Calculated properties

- monoclinic Fe3Re7 in No. 4: r2SCAN V/N 14 Å^3/atom
- monoclinic RhSSn in No. 14: r2SCAN+rVV10 V/N 19 Å^3/atom
- hexagonal CNb2Si in No. 194: r2SCAN V/N 14 Å^3/atom
- FeSc24Se23S24 in P1: r2SCAN V/N 21 Å^3/atom
- tetragonal Co3Fe8O16Zn in No. 115: r2SCAN+U V/N 11 Å^3/atom
- tetragonal O4RhSr2 in No. 142: r2SCAN V/N 14 Å^3/atom
- monoclinic BaBiSn2 in No. 8: r2SCAN+rVV10 V/N 32 Å^3/atom
- monoclinic F14Nb2Se in No. 14: r2SCAN+rVV10 V/N 15 Å^3/atom; vs observed: volume 16.63 Å³/atom (diffraction)
- monoclinic Na2O12P2SY2 in No. 9: r2SCAN V/N 15 Å^3/atom
- monoclinic Br2Hg5 in No. 15: r2SCAN+rVV10 V/N 28 Å^3/atom
- orthorhombic BaO12Sr3Ti4 in No. 25: HSE06 V/N 12 Å^3/atom
- tetragonal HgMoO4 in No. 88: HSE06 V/N 13 Å^3/atom; vs observed: HgMoO4 (C2/c): volume 13.58 Å³/atom (diffraction)
- monoclinic Ga16In15RhSb32 in No. 5: r2SCAN+rVV10 V/N 31 Å^3/atom
- monoclinic In15SbSe16Te8 in No. 8: HSEsol V/N 34 Å^3/atom
- trigonal Co6CuTi5 in No. 164: r2SCAN V/N 13 Å^3/atom
- Ho4OsTe in Pnma: r2SCAN+rVV10 V/N 25 Å^3/atom